Calculated properties

chalcopyrite CdSnAs₂ (space group I-42d, #122)
functional: LAK
longitudinal sound velocity: 4.00 km s⁻¹
speed of sound (shear): 2.23 km s⁻¹
Debye temperature (ΘD): 236 K
experimental value: transverse speed of sound = 2.06 km/s, Debye temperature = 234.4 K (T to 0 K)

RuO2 (space group Pa-3)
functional: r²SCANh
cell length a: 4.853 Å
experimental value: a = 4.859 Å (time-of-flight neutron powder diffraction)

rock salt DyAs
functional: r²SCANh
V/N: 24.4 Å3/atom
experimental value: volume = 24.14 Å³/atom (diffraction)

inverse spinel CoFe₂O₄ (space group Imma, #74)
functional: DFT-r2SCAN
E_f: -1.58 eV/atom
experimental value: CoFe2O4 (Fd-3m): formation enthalpy = -1089 kJ/mol (298 K)

HfAu2 (space group I4/mmm)
functional: optB88-vdW
E_f: -0.59 eV/atom

monoclinic Bi₂Mo₃O₁₂ (space group P2₁/c, #14)
functional: DFT-r2SCAN
static εr: 25.3
experimental value: static permittivity = 19 (ceramic, at microwave frequency)

orthorhombic CsYZnSe₃ (space group Cmcm, #63)
functional: r²SCAN+D4
E_f: -1.66 eV/atom

zinc blende MgS
functional: DFT-r2SCAN
cell length a: 5.654 Å
experimental value: a = 5.62 Å (zincblende)

MoSi2-type Hf₂Cu
functional: AM05
V/N: 18.0 Å3/atom
experimental value: volume = 18.64 Å³/atom (diffraction)

hetaerolite (ZnMn₂O₄)
functional: DFT-HSE06
theoretical lowest direct bandgap: 3.18 eV
experimental value: band gap = 1.7 eV (spinel, p-type)

monoclinic Ga₄SnSe₇ (space group Pc, #7), geometry from r2SCAN plus rVV10 nonlocal correlation
functional: DD-RSH-CAM with spin-orbit coupling
theoretical band gap: 2.98 eV
experimental value: band gap = 2.55 eV

β-Ga₂O₃
functional: DFT-HSE06
static εr: 10.8
experimental value: static permittivity = 10.2

tetragonal Nb₅Ga₃ (space group I4/mcm, #140)
functional: r²SCAN-L
cell length a: 10.321 Å
c-axis length: 5.071 Å
experimental value: a = 10.32, c = 5.06 Å (W5Si3 type)

B1 LiCl
functional: vdW-DF3-opt2
V/N: 16.4 Å3/atom
experimental value: volume = 17.00 Å³/atom (diffraction)

monoclinic CePO₄
functional: B3LYP
cell length a: 6.539 Å
b-axis length: 7.109 Å
c-axis length: 8.274 Å
angle between the a and c axes: 125.89 °
experimental value: b = 7.025 Å (powder X-ray diffraction, on the paper's own axes)

monoclinic KSb (space group P2₁/c, #14)
functional: r²SCAN+rVV10, corrected for spin-orbit coupling
theoretical lowest direct bandgap: 0.93 eV
experimental value: band gap = 0.9 eV

rhombohedral KBO₂ (space group R-3c, #167)
functional: r²SCAN0
theoretical band gap: 7.01 eV

huanzalaite (MgWO₄)
functional: DFT (LDA)
remark: the highest of several in any direction
LO(Γ) frequency: 920 cm-1

orthorhombic perovskite CaZrO₃
functional: PBE+D3
theoretical lowest direct bandgap: 4.05 eV

Mg48Si34O85(OH)62 (space group Pm)
functional: revPBE
elastic modulus C33: 179 GPa
elastic modulus C44: 60.9 GPa
elastic modulus C66: 12.8 GPa

orthorhombic Mn₃B₄ (space group Immm, #71)
functional: rVV10
site-resolved spin magnetic moment of Mn: 1.58 μ_B
experimental value: ordered moment = 0.44 μB (powder, for Mn, Mn at 4(g) site, neutron diffraction)

alpha-Na₂MoO₄
functional: HSE06+D3
ε_inf: 2.75

δ-AlO(OH) (space group Pmn2₁, #31)
functional: rVV10
cell length a: 2.871 Å
b-axis length: 4.287 Å
c-axis length: 4.788 Å
experimental value: a = 2.832, b = 4.224, c = 4.713 Å (diffraction, on the paper's own axes)

orthorhombic Ag₂Nb(S₂)(P₂S₆) (space group Pnma, #62), geometry: r2SCAN
functional: HISS
theoretical band gap: 3.07 eV